Simulation summary

crystal, space group, case, measured, theory, remark, result
cubic Pt6AuBi, "Fm-3m, cubic", -, -, r2SCAN meta-GGA, -, lowest optical phonon at the zone centre (negative if imaginary) 50.32 cm⁻¹
cubic TiNH, "F-43m, cubic", "+4.5% shear, axes [001] and [110]", -, DFT (PBEsol), -, lowest optical phonon at the zone centre (negative if imaginary) 197.7 cm⁻¹
Ruddlesden–Popper Sr3Ti2O7, -, "+2.25% shear, axes [100] and [001]", "unstrained Sr3Ti2O7 (I4/mmm): electronic permittivity 4.7 (powder, infrared reflectivity fit)", r2SCAN meta-GGA, -, lowest optical phonon at the zone centre (negative if imaginary) 85.88 cm⁻¹; mean electronic relative permittivity 4.906; long-wavelength refractive index (mean over directions) 2.215
hexagonal boron nitride, -, "ε = +1.5% along [1-100], all other strain components zero", -, r2SCAN+rVV10, -, lowest optical phonon at the zone centre (negative if imaginary) 53.31 cm⁻¹
hexagonal ordered W0.75Mo0.25C, "P-6m2, hexagonal", -, -, PET-OMat-S (machine-learned potential), -, lowest optical phonon at the zone centre (negative if imaginary) 109.8 cm⁻¹
hexagonal ZrNiAs, "P63/mmc, hexagonal", -, -, DFT (PBEsol), -, lowest optical phonon at the zone centre (negative if imaginary) 70.82 cm⁻¹
orthorhombic VRuPtPd, "Pmmm, orthorhombic", with the lattice vectors of TaRuPtPd, -, DFT (PBEsol), -, lowest optical phonon at the zone centre (negative if imaginary) -107.8 cm⁻¹
Ga7P3As2Sb2, R3m, -, -, DFT (PBEsol), -, lowest optical phonon at the zone centre (negative if imaginary) 31.71 cm⁻¹; mean lattice thermal conductivity at 300 K 14.74 W/(m K); lattice thermal conductivity across the c axis at 300 K 17.41 W/(m K); lattice thermal conductivity along the c axis at 300 K 9.405 W/(m K); mean lattice thermal conductivity at 300 K with a single isotope of each element 15.03 W/(m K)
tetragonal Zn2GeTe4, "I-42m, tetragonal", -, -, r2SCAN meta-GGA, -, lowest optical phonon at the zone centre (negative if imaginary) 57.26 cm⁻¹
monoclinic MgAg2Al2, "C2/m, monoclinic", +3.6% equibiaxial strain in (001), -, EAM (force field), doubtful: it relaxed to a cell whose proportions differ from the given one's by over 8%, lowest optical phonon at the zone centre (negative if imaginary) 17.80 cm⁻¹
rhombohedral LiK2BiF6, "R-3, rhombohedral", -, -, PET-MAD-S 1.6 (machine-learned potential), -, lowest optical phonon at the zone centre (negative if imaginary) -38.00 cm⁻¹
rhombohedral ordered AlAs0.75Sb0.25, "R3m, rhombohedral", -, -, DFT (PBEsol), -, lowest optical phonon at the zone centre (negative if imaginary) 46.29 cm⁻¹